HfZrIn6 (P4/nmm, #129), 2/2 superlattice by PET-OMat-S (machine-learned potential) → energy of formation -0.15 eV/atom
TiMoMgC (P6_3mc, #186) by DFT-HSE06 (remark: doubtful: it includes the strain energy of another functional's geometry) → energy of formation -0.33 eV/atom
CoAgPtNiAl4 (Pmm2), 2 + 2 superlattice by DFT-r2SCAN (remark: doubtful: it includes the strain energy of another functional's geometry) → energy of formation -0.56 eV/atom
RhPt2Ga2 (Cmmm, #65) by WC (remark: doubtful: it includes the strain energy of another functional's geometry) → energy of formation -0.54 eV/atom
Pt3Mg2In (P4/mmm, #123) by PET-OMat-S (machine-learned potential) → energy of formation -0.70 eV/atom
TiCo2CuAlGa (Pmm2, #25), 1/1 superlattice by DFT-r2SCAN → energy of formation -0.30 eV/atom
TaNbPd6 (P21/m), 2 + 2 superlattice by MACE-MPA-0 (machine-learned potential) → energy of formation -0.45 eV/atom
RbBaP (F-43m, #216) by MS2 (remark: doubtful: it includes the strain energy of another functional's geometry) → energy of formation -0.69 eV/atom
2H-TaS2 (P6_3/mmc, #194) by rVV10 → energy of formation -1.15 eV/atom; vs measured: formation enthalpy -354 kJ/mol (powder, Kubaschewski's thermochemical tables)
LaYFe2C4 (P1, #1), 2/2 superlattice by SevenNet-0 (machine-learned potential) → energy of formation -0.32 eV/atom
Fe3Pd4Ni (I4/mmm, #139) by mBEEF (remark: doubtful: it includes the strain energy of another functional's geometry) → energy of formation -0.19 eV/atom
Ti2Zn3Rh3 (R-3m, #166), 2/2 superlattice by PET-OMat-S (machine-learned potential) → energy of formation -0.48 eV/atom
TiBr2I2 (Cmmm, #65) by MS-B86bl (remark: doubtful: it includes the strain energy of another functional's geometry) → energy of formation -0.87 eV/atom
Hf2Sn2S2Se5Te (P3m1, #156), 2/2 superlattice by HSE06+D3(BJ) (remark: doubtful: it includes the strain energy of another functional's geometry) → energy of formation -0.96 eV/atom
Pt2AgGa (P4/mmm) by SCAN (remark: doubtful: it includes the strain energy of another functional's geometry) → energy of formation -0.43 eV/atom
HfZrTi2Te8 (P2/m, #10), 1/1 superlattice by r2SCAN-L (remark: doubtful: it includes the strain energy of another functional's geometry) → energy of formation -0.88 eV/atom
HfTiCo2Pd2In2 (P4/nmm, #129), 2/2 superlattice by DFT-r2SCAN (remark: doubtful: it includes the strain energy of another functional's geometry) → energy of formation -0.48 eV/atom
MoCoRhAl3 (P4/mmm), 1 + 1 superlattice by SevenNet-l3i5 (machine-learned potential) (remark: doubtful: it relaxed to a cell whose proportions differ from the given one's by over 8%) → energy of formation -0.57 eV/atom
LaCN2Br (P2_1/m, #11) by DFT-r2SCAN → energy of formation -1.42 eV/atom
Sc4Ru2LiCu (P4/mmm, #123), 1/1 superlattice by DFT-PBEsol → energy of formation -0.38 eV/atom
In2BiAs (P-4m2, #115) by DFT-HSE06 (remark: doubtful: it includes the strain energy of another functional's geometry) → energy of formation -0.17 eV/atom
AuIn (P63/mmc) by PET-OMAD-S (machine-learned potential) → energy of formation -0.22 eV/atom; vs measured: AuIn (phase not stated): formation enthalpy -10.8 kcal/mol (298.15 K)
CaIrO3-type MgGeO3 by SCAN (remark: doubtful: it includes the strain energy of another functional's geometry) → energy of formation -2.28 eV/atom; vs measured: MgGeO3 (phase not stated): formation enthalpy -1208.3 kJ/mol (298 K)
fluorite-type PtAl2 by WC → energy of formation -0.87 eV/atom; vs measured: formation enthalpy -252 kJ/mol (quoted from the de Boer and Pretorius compilations)
isoferroplatinum (FePt3) by WC (remark: not the ground state; doubtful: it includes the strain energy of another functional's geometry) → energy of formation -0.20 eV/atom; vs measured: formation enthalpy -82.78 kJ/mol (high-temperature direct synthesis calorimetry)
ScCoZn (Imma) by WC (remark: doubtful: it includes the strain energy of another functional's geometry) → energy of formation -0.38 eV/atom
TiTaCo (Fmmm, #69) by DFT-PBEsol → energy of formation -0.26 eV/atom
HfNbCSe (P-6m2, #187) by vdW-DF-cx (remark: doubtful: it includes the strain energy of another functional's geometry) → energy of formation -1.03 eV/atom
LaLuK2F8 (P4/mmm, #123), 1/1 superlattice by DFT-r2SCAN → energy of formation -3.97 eV/atom
ScCo2AlGa (Cmme, #67), 2/2 superlattice by DFT-PBEsol → energy of formation -0.32 eV/atom
Cs2BiSbTe4 (Pm, #6), 2/2 superlattice by rMS-RPBEl → energy of formation -0.55 eV/atom
NaLiB2C2 (P-6m2), 2 + 2 superlattice by SevenNet-l3i5 (machine-learned potential) → energy of formation -0.24 eV/atom